DFT results

Task: estimate the DFT-PBEsol result for Au2Br4Cl2Hf [No. 12].
Answer: frequency of the lowest Γ-point optical mode (negative values denote imaginary frequencies) -29.78 cm-1, average ε_∞ 4.124 and direction-averaged n(0) 2.031

Q: What does PET-OMat-S (machine-learned potential) give for LaScCS [R3m]?
A: The polycrystalline shear modulus in the Voigt-Reuss-Hill approximation is 40.83 GPa, the E_Hill is 107.3 GPa, the C11 is 135.7 GPa, the C12 is 86.77 GPa, the C13 is 62.60 GPa and the C33 is 173.7 GPa.

Task: estimate the DFT-PBEsol result for zinc telluride [No. 156].
Answer: atomic volume 28 Å^3/atom
When ZnTe (F-43m) is measured, the volume is 28.22 Å³/atom (diffraction).

Task: estimate the DFT-PBEsol result for CsF6GaSn [No. 1] (uniaxial ε_[001] = -3.6%, ε_⊥ = 0).
Answer: elastic strain energy 1.465 meV/atom and tension-positive uniaxial stress -0.725 GPa

Task: estimate the DFT-r2SCAN result for BaSc2Se6Sr [No. 8].
Answer: frequency of the lowest Γ-point optical mode (negative values denote imaginary frequencies) 55.63 cm-1, average ε_∞ 6.517 and direction-averaged n(0) 2.553

Task: estimate the DFT-r2SCAN result for In2Pb [No. 12].
Answer: atomic volume 28 Å^3/atom

Q: What does MACE-MPA-0 (machine-learned potential) give for KSc2NbO6 [C2/m] (remark: without LO-TO splitting)?
A: The highest Γ-point phonon frequency is 755 cm-1.

Q: What does DFT-r2SCAN give for Ge2Se3 [R-3]?
A: The electronic density of states near the Fermi level (within about 0.2 eV) is 0.391 states/eV per atom.

Task: estimate the DFT-HSE06 result for Si7Sn [No. 8] ((001)-plane biaxial strain: +1.6%).
Answer: atomic volume 22 Å^3/atom

Q: What does DFT-HSE06 give for Cu2ZnSiS2Se2 [Fmm2] (at 4 GPa)?
A: The longest Si bond length in the first coordination shell is 2.258 Å and the change in cell volume is -4.783 %.

Task: estimate the DFT (LDA) result for AgCl5K4 [No. 166].
Answer: calculated E_g 2.8 eV

Q: What does rMS-RPBEl give for RhGaS [Pmn21] (-1% uniaxial strain along [010])?
A: The calculated min. direct gap is 0.584 eV.

Task: estimate the GFN1-xTB (tight binding) result for CSi7 [No. 25].
Answer: atomic volume 19 Å^3/atom

Task: estimate the DFT-PBEsol result for MgHg2TeSSe [P21].
Answer: transverse sound velocity v_t of the polycrystalline aggregate 1.473 km s⁻¹ and elastic Debye temperature θ_D 161.9 K

Q: What does DFT-r2SCAN give for Sr2Mg2Pt2Si3Ge [C2] (remark: doubtful)?
A: The electronic density of states near the Fermi level (within about 0.2 eV) is 0.355 states/eV per atom.

Q: What does DFT (LDA) give for Ni4GeSi [P4/mmm]?
A: The electronic density of states near the Fermi level (within about 0.2 eV) is 0.403 states/eV per atom.